Computed values

rock-salt PbSe (Fm-3m), Te substituting for Pb, 1 in 16 by TM (remark: doubtful: it includes the strain energy of another functional's geometry) => ΔE_sub 1.99 eV
HfTiGe (P4/nmm) by BLYP => density of states within about 0.4 eV of the Fermi energy 0.783 states/eV per atom
Zr5AlPb2 (C2/c), Sn substituting for Al, 1 in 4 by r²SCAN+SOC => density of states within about 0.4 eV of the Fermi energy 0.856 states/eV per atom
InAsO4 (No. 63), Va_In^{0}, 36-atom cell, from the pure elements by PBEsol+D3 (remark: doubtful: it includes the strain energy of another functional's geometry) => formation energy E_f 9.08 eV
Cs2MoOCl5 (No. 107), (100) facet, 10.7 Å film by DFT-PBEsol => calculated band-gap energy 0.44 eV
Co3NiSiGe (Pmn21), (100) surface, 7.4 Å film by DFT-HSE06 => net spin moment 0.87 μ_B/atom
NbMn2 (No. 194) by DFT-PBEsol => unit-cell parameter a 4.754 Å, unit-cell edge length c 7.792 Å, ρ 8.832 g cm⁻³, mean nearest-neighbour (NN) spacing 2.481 Å, min. internuclear distance 2.311 Å [expt.: a = 4.88, c = 7.98 Å (C14 Laves, MgZn2-type, 100 K, single crystal XRD)]
VAu6Cu (No. 47), neutral vanadium antisite on the Cu site, 32-atom cell, from the pure elements by DFT-PBEsol => formation energy E_f 0.69 eV
Ir4Ni5 (No. 139), (100) facet, 7.8 Å film by r²SCAN+rVV10 => net spin moment 0.71 μ_B/atom
Cu2ZnGeS2Se2 (No. 31), (110) facet, 10.0 Å film by SevenNet-l3i5 (machine-learned potential) => γ_surf 0.20 J m⁻²
V3PtRh4 (No. 38) by BEEF-vdW => density of states within about 0.4 eV of the Fermi energy 1.073 states/eV per atom
TaS2 (No. 166), Na_Ta, 1 in 8 by rVV10 => density of states within about 0.4 eV of the Fermi energy 0.416 states/eV per atom
NbW4Mo5 (No. 123), (110) facet, 8.9 Å film by HSEsol => density of states within about 0.2 eV of the Fermi energy 0.553 states/eV per atom
WPt6Au (No. 123), Pt_W^{0}, 32-atom cell by DFT-r2SCAN => average outward breathing displacement of the defect's nearest neighbours 0.043 Å, largest displacement magnitude among host-lattice atoms 0.077 Å
BaCuZn2 (R-3m), (11-20) surface, 8.5 Å film by SOGGA => density of states within about 0.2 eV of the Fermi energy 0.704 states/eV per atom
Ca4AlSn3 (No. 140), (101) facet, 8.0 Å film by DFT (LDA) => work function 3.43 eV
Fe2NiB (No. 62) by TASK => density of states within about 0.4 eV of the Fermi energy 0.527 states/eV per atom, spin polarization ratio near the Fermi energy -48.22 %, maximum atom-resolved spin moment 2.574 μ_B
H2CuFe2As2O10 (No. 2), Sn_As, 1 in 4 by AK13 (remark: not the ground state) => M_tot per cell 21 μ_B, maximum atom-resolved spin moment 4.158 μ_B
Sc5MoN6 (No. 12) by PET-OMat-S (machine-learned potential) (remark: without LO-TO splitting) => highest optical phonon frequency at Γ 613 cm^-1
ScGa2AlN4 (No. 65), Fe_Ga, 1 in 8 by r²SCAN+rVV10 => M_tot per cell 5 μ_B, maximum atom-resolved spin moment 3.862 μ_B
La4Zn3Si5 (No. 187), Ga_Zn (site 1 of 2), 1 in 9 by DFT-HSE06 => density of states within about 0.4 eV of the Fermi energy 0.350 states/eV per atom
Hf4IrAs (No. 124), P_As, 1 in 4 by DFT-r2SCAN => ΔE_sub -0.41 eV
Pb3SnSe2Te2 (Cm) by TM (remark: doubtful) => CBM effective mass 0.20 m₀
ordered W0.5Mo0.5Te2 (No. 35), 2D sheet, 1 layer by DFT-HSE06 => calculated band-gap energy 1.48 eV
FeRh2Pt (No. 123), Fe_Pt^{0}, 32-atom cell, from the pure elements by DFT-r2SCAN => formation energy E_f 0.63 eV
HfPtSe3Te (No. 12) by rev-vdW-DF2 => atomic volume 24.7 Å³ per atom
Ti2RhPtGa2 (P-6m2), neutral Ga-on-Ti antisite, 36-atom cell, from the pure elements by MACE-MPA-0 (machine-learned potential) => formation energy E_f 1.31 eV
HgZn7SeTe7 (No. 6), Va_Te^{0} (site 2 of 7), 32-atom cell, from the pure elements by DFT (LDA) => formation energy E_f 3.17 eV
Nb2TiMoC4 (No. 119) by DFT-PBEsol => ΔEf -0.56 eV atom⁻¹
Fe2CoNi4 (No. 139), (110) facet, 3.5 Å film by DFT-PBEsol => density of states within about 0.2 eV of the Fermi energy 1.528 states/eV per atom, spin polarization ratio near the Fermi energy -72.73 %, maximum atom-resolved spin moment 2.893 μ_B
YbHg2 (No. 191), (10-11) facet, 10.6 Å film by DFT-r2SCAN => work function 3.50 eV
ZrSnS3Se (Cm), sheet, 2 layers by rVV10 => energy of cleavage 0.37 J m⁻²